Task: estimate the r2SCAN result for Sb4Se2STe3 (C2/m) (remark: doubtful: it includes the strain energy of another functional's geometry).
Answer: formation energy -0.16 eV per atom

Q: What does rSCAN give for Ir3Te2Se4 (Cm) (remark: doubtful: it includes the strain energy of another functional's geometry)?
A: The formation energy is -0.38 eV per atom.

Task: estimate the LDA result for a 2D sheet of BN (P-6m2, No. 187) (layer count 1).
Answer: formation energy -1.51 eV per atom

Q: What does PBEsol give for a 2D sheet of GeSn2Te6?
A: The formation energy is 0.01 eV per atom.

Q: What does rev-vdW-DF2 give for a sheet of Hf2S2SeTe (Pm) (1 layer)?
A: The formation energy is -1.32 eV per atom.

Q: What does PBE+D3 give for a 2D sheet of BiSb3Se3Te3 (Pm, No. 6) (layer count 1) (remark: doubtful: it includes the strain energy of another functional's geometry)?
A: The formation energy is -0.15 eV per atom.

Q: What does rSCAN give for chalcopyrite AgAlS2 (I-42d, No. 122) (remark: doubtful: it includes the strain energy of another functional's geometry)?
A: The formation energy is -0.93 eV per atom.

Task: estimate the SCAN result for C3Mo4Si3W2 (P321, No. 150) (remark: doubtful: it includes the strain energy of another functional's geometry).
Answer: formation energy 0.00 eV per atom

Task: estimate the r2SCAN result for Si6SnGe5 (P31m).
Answer: formation energy 0.05 eV per atom

Task: estimate the PBEsol result for Ag2AlCu (I-4m2, No. 119).
Answer: formation energy -0.08 eV per atom

Task: estimate the MACE-MPA-0+D3(BJ) (machine-learned potential) result for Al2TeSe (P-6m2).
Answer: formation energy -0.46 eV per atom

Measurements on AgSc (Pm-3m) find a formation enthalpy of -52.5 kJ/mol.
Task: estimate the PET-MAD-S 1.6 (machine-learned potential) result for B2 AgSc.
Answer: formation energy -0.27 eV per atom

Q: What does LDA give for Mn3Sn (P63/mmc) (remark: doubtful: it includes the strain energy of another functional's geometry)?
A: The formation energy is 0.26 eV per atom.

Q: What does PBEsol give for Al2InN6Sc3 (Cm, No. 8)?
A: The formation energy is -1.38 eV per atom.

Task: estimate the PBE result for PdNiGeSi (Pmn21).
Answer: formation energy -0.40 eV per atom

Task: estimate the PET-OMAD-S+D3(BJ) (machine-learned potential) result for a 2D sheet of PtS2Se2Zr (Pm, No. 6) (layer count 1).
Answer: formation energy -0.74 eV per atom

Task: estimate the PBE result for GeNP7Si5 (Pm, No. 6).
Answer: formation energy -0.20 eV per atom

Task: estimate the PBE result for ordered Hf0.5Zr0.5O2 (I41/a, No. 88) (remark: doubtful: it includes the strain energy of another functional's geometry).
Answer: formation energy -3.47 eV per atom

Q: What does PW91 give for ordered W0.5Mo0.5N (P3m1, No. 156) (remark: doubtful: it includes the strain energy of another functional's geometry)?
A: The formation energy is -0.16 eV per atom.

Task: estimate the PBE result for a 2D sheet of BrINbO (C2, No. 5) (layer count 1) (remark: doubtful: it includes the strain energy of another functional's geometry).
Answer: formation energy -1.54 eV per atom

Q: What does MACE-MPA-0 (machine-learned potential) give for GaAlSiO5 (Pc)?
A: The formation energy is -2.73 eV per atom.

Q: What does PET-OMat-S (machine-learned potential) give for B20-type GeMn?
A: The formation energy is -0.15 eV per atom.

Task: estimate the PET-OMat-S (machine-learned potential) result for AsMg3Sb (Pmm2, No. 25).
Answer: formation energy -0.44 eV per atom

Q: What does r²SCAN+D3(BJ) give for a 2D sheet of I-Cu2S4W (layer count 1)?
A: The formation energy is -0.48 eV per atom.

Task: estimate the PBEsol result for Fe9Gd2Th (R3m, No. 160).
Answer: formation energy -0.02 eV per atom

Q: What does revTPSS give for ordered In0.4Ga0.6As0.6Sb0.4 (Cm, No. 8) (remark: doubtful: it includes the strain energy of another functional's geometry)?
A: The formation energy is -0.15 eV per atom.

Task: estimate the PBEsol result for HfN3TiZr (Imm2, No. 44).
Answer: formation energy -1.93 eV per atom

Q: What does rev-vdW-DF2 give for ordered Sn0.5Ge0.5Se0.25Te0.75 (Pm, No. 6)?
A: The formation energy is -0.21 eV per atom.

Task: estimate the optB88-vdW result for a 2D sheet of 1T-NbS2 (layer count 1) (remark: doubtful: it includes the strain energy of another functional's geometry).
Answer: formation energy -1.13 eV per atom

Task: estimate the SevenNet-l3i5 (machine-learned potential) result for a 2D sheet of HfPtS2Te2 (Pm, No. 6) (layer count 1) (remark: doubtful: it includes the strain energy of another functional's geometry).
Answer: formation energy -0.74 eV per atom

Measurements on HfTiO4 (orthorhombic alpha-PbO2 type, disordered, Pbcn) find a formation enthalpy of -2034 kJ/mol (powder, 298 K, oxide-melt solution calorimetry with tabulated oxide enthalpies).
Task: estimate the SCAN result for HfTiO4 (I41/a) (remark: doubtful: it includes the strain energy of another functional's geometry).
Answer: formation energy -3.63 eV per atom

Q: What does PBE give for ordered BaZn0.5Cd0.5OSe (Pm, No. 6)?
A: The formation energy is -1.58 eV per atom.